Task: estimate the MS2 result for inverse Heusler Fe$_2$CoSi (F$\bar{4}$3m).
Answer: magnetic moment 1.2 μB per atom
As measured, it has a saturation moment per atom of 1.22 μB (polycrystal, 5 K, SQUID magnetometry at 5 T).